Computed values

According to PBE, ordered Ga₀.₅Al₀.₅P [P3m1] has a volume per atom of 20.9 Å³ per atom.
According to PET-OMat-S (machine-learned potential), CdIn₂ intermetallic [Fm-3m] has a volume per atom of 28.5 Å³ per atom.
At the r2SCAN level, ScAg₂Ga intermetallic [Fm-3m] shows a volume per atom of 17.5 Å³ per atom.
According to r2SCAN, HfNbN [P4/nmm] has a volume per atom of 14.1 Å³ per atom.
According to PBEsol, ordered Mg₀.₅Zn₀.₅Se [P3m1] has a volume per atom of 24.2 Å³ per atom.
According to r2SCAN, barium metal-I (+2.4% [111] uniaxial strain) has a volume per atom of 66.5 Å³ per atom. As measured, unstrained Ba (Im-3m) has a volume of 63.44 Å³/atom (300 K, diffraction).
According to MACE-MPA-0 (machine-learned potential), tantalum diantimonide [I4/mcm] has a volume per atom of 21.9 Å³ per atom.
At the LDA level, MgAgSb [F-43m] shows a volume per atom of 21.9 Å³ per atom. In experiments on MgAgSb (I-4c2), the volume is 22.27 Å³/atom (diffraction).